ZnAs2 (Pna21) by SCAN+rVV10 => heat of formation -0.16 eV/atom; vs expt.: ZnAs2 (P21/c): formation enthalpy -10 kcal/mol (298 K)
orthorhombic Sc4InN5 (Immm) by r2SCAN meta-GGA => heat of formation -1.72 eV/atom
monoclinic Sr2ZnNAs (P2_1/m) by DFT (PBEsol) => heat of formation -0.86 eV/atom
tetragonal KCdCl2Br (P4/mmm) by vdW-DF-cx => heat of formation -1.49 eV/atom
rhombohedral Y2AsTe (R3m) by HSE06 hybrid DFT (remark: doubtful: it includes the strain energy of another functional's geometry) => heat of formation -1.72 eV/atom
Y2VAsO8 (I-4m2) by DFT-LDA (remark: doubtful: it includes the strain energy of another functional's geometry) => heat of formation -3.07 eV/atom
orthorhombic SrCO3 (Imm2) by DFT-LDA => heat of formation -2.58 eV/atom; vs expt.: SrCO3 (Pnma): formation enthalpy -1220.1 kJ/mol (298 K)
CsRbK2Zn2O4 (Amm2) by DFT-LDA => heat of formation -1.43 eV/atom
Ni2CuAl (Fm-3m) by HSE06 hybrid DFT (remark: doubtful: it includes the strain energy of another functional's geometry) => heat of formation -0.37 eV/atom; vs expt.: Ni2CuAl (alloy, Pm-3m): formation enthalpy -155.6 kJ/mol (high-temperature direct reaction calorimetry)
rhombohedral Sr2CuZn (R3m) by r2SCAN+D3(BJ) => heat of formation -0.11 eV/atom
cubic HfNb3CN3 (Pm-3m) by r2SCAN meta-GGA => heat of formation -1.21 eV/atom
rhombohedral Sc2LuAlO6 (R-3) by DFT (PBEsol) => heat of formation -3.37 eV/atom